When TaMnIrTl (space group F-43m) is calculated with PBEsol+DMFT, the maximum PM-phase persistent d-shell moment is 2.027 Bohr magnetons and the highest instantaneous on-site magnetic moment of the d electrons is 2.671 Bohr magnetons. When ordered Nb₂In₀.₅Al₀.₅C (space group P6̄m2, hexagonal) is calculated with SCAN, the density of states N(E) averaged over approximately E_F ± 0.2 eV is 0.416 states/eV per atom. We ran r²SCAN on NbTi5C6 (space group P-3m1) and found that its density of states N(E) averaged over approximately E_F ± 0.4 eV is 0.203 states/eV per atom. When K2CdSnS4 (space group I-4) is calculated with PET-OMat-S+D3(BJ) (machine-learned potential), the formation energy from the elements is -0.96 eV atom⁻¹. When palladium nickel indium antimonide (PdNi₂InSb) (space group P3m1, trigonal) is calculated with GGA-PBEsol, the frequency of the lowest Γ-point optical mode (negative values denote imaginary frequencies) is 88.91 1/cm. When BaAg2Si2 (space group I4/mmm) is calculated with LDA (VWN), the density of states N(E) averaged over approximately E_F ± 0.2 eV is 0.371 states/eV per atom. We ran GGA-PBEsol on K2RbBiF6 (space group R3) (+2% biaxial strain in the (11-20) plane) and found that its calculated direct band gap is 4.927 eV. We ran GGA-PBEsol on yttrium scandium boride (YScB₄) (space group P6/mmm, hexagonal) and found that its elastic constant C33 is 362.6 GPa, its elastic constant C44 is 182.1 GPa, its direction-averaged Drude plasma frequency is 5.309 eV, its Drude ħω_p (ab-plane component) is 5.468 eV, its bare c-axis plasma frequency ω_p,c is 4.976 eV and its direction-averaged ρλ is 10.60 10⁻¹⁶ Ω m². When W5S6Se4 (space group Cm) is calculated with rVV10 (remark: doubtful), the effective mass of electrons is 0.59 m_e. When the Mg-Sn compound Mg₇Sn (space group Fm3̄m, cubic) is calculated with HSE06, the calculated VBM–CBM gap is 0.00 eV. When As₂CuO₈Zn₂ (space group P1̄, triclinic) is calculated with r²SCAN, the lattice parameter along the a axis is 5.072 Å, the lattice parameter b is 5.303 Å, the c is 6.690 Å, the density ρ is 5.032 g/cc and the mean nearest-neighbour (NN) spacing is 1.747 Å. Measurements on As2CuO8Zn2 (P-1) find a density of 5.23 g/cm³ (stranskiite, single crystal, measured specific gravity). We ran BLYP on In2Se (space group R-3m) and found that its calculated VBM–CBM gap is 0.00 eV. When PtSTe (space group P3m1, trigonal) is calculated with rev-vdW-DF2, the V/N is 21.6 Å³/atom. We ran SCAN on 3C-BaCrO₃ (remark: not the ground state) and found that its density of states N(E) averaged over approximately E_F ± 0.2 eV is 0.704 states/eV per atom, its spin polarization near the Fermi level is 100 % and its maximum spin magnetic moment on a single atom is 2.094 Bohr magnetons. We ran GGA-PBEsol on tantalum hafnium aluminum boride (TaHf₂AlB₈) (space group P6/mmm, hexagonal) and found that its frequency of the lowest Γ-point optical mode (negative values denote imaginary frequencies) is 84.44 1/cm, its phonon resistivity ρ_ph perpendicular to c at T = 300 K is 11.56 μΩ cm, its ρ_c (phonon-limited, 300 K) is 17.74 μΩ cm, its electron-phonon coupling strength λ is 0.322 and its electronic mean free path at T = 300 K is 13.56 nm. We ran PET-OMAD-S (machine-learned potential) on yttrium scandium silicide (Y₂ScSi₆) (space group P6/mmm, hexagonal) and found that its elastic constant C11 is 124.4 GPa, its elastic constant C12 is 130.6 GPa, its elastic constant C13 is 44.93 GPa, its elastic constant C33 is 132.8 GPa and its elastic constant C44 is 42.81 GPa. We ran GGA-PBEsol on In₂S₂ScTe₂ (space group Cm, monoclinic) and found that its formation energy from the elements is -0.75 eV atom⁻¹. We ran GGA-PBEsol on ordered K₀.₅Na₁.₅HOCl (space group Pm, monoclinic) and found that its average electronic part of the relative permittivity is 2.511 and its mean long-wavelength refractive index is 1.585. We ran LDA on lithium tin arsenide (LiSnAs) (space group P3m1, trigonal) and found that its V/N is 22.2 Å³/atom. When the Ti-V-Zn compound TiVZn₄ (space group F4̄3m, cubic) is calculated with r²SCAN-L (remark: not the ground state), the net magnetization is 0.42 μ_B/atom. We ran SevenNet-0 (machine-learned potential) on LiSnBi (space group R-3m) and found that its K_0 is 32 GPa. We ran HISS+SOC on the Ir-Zn compound Ir₃Zn (space group I4/mmm, tetragonal) and found that its density of states N(E) averaged over approximately E_F ± 0.2 eV is 0.420 states/eV per atom and its average electron speed at the Fermi level is 5.221 10⁵ m/s. We ran LDA on Y₂S₃ (yttrium sulfide) (space group C2/m, monoclinic) and found that its V/N is 23.9 Å³/atom. As measured, Y2S3 (P21/m) has a volume of 23.57 Å³/atom (293 K, diffraction). We ran HSE06 on V3S2 (space group I4/mmm) (on the lattice of Ta3S2) and found that its density of states N(E) averaged over approximately E_F ± 0.2 eV is 0.777 states/eV per atom.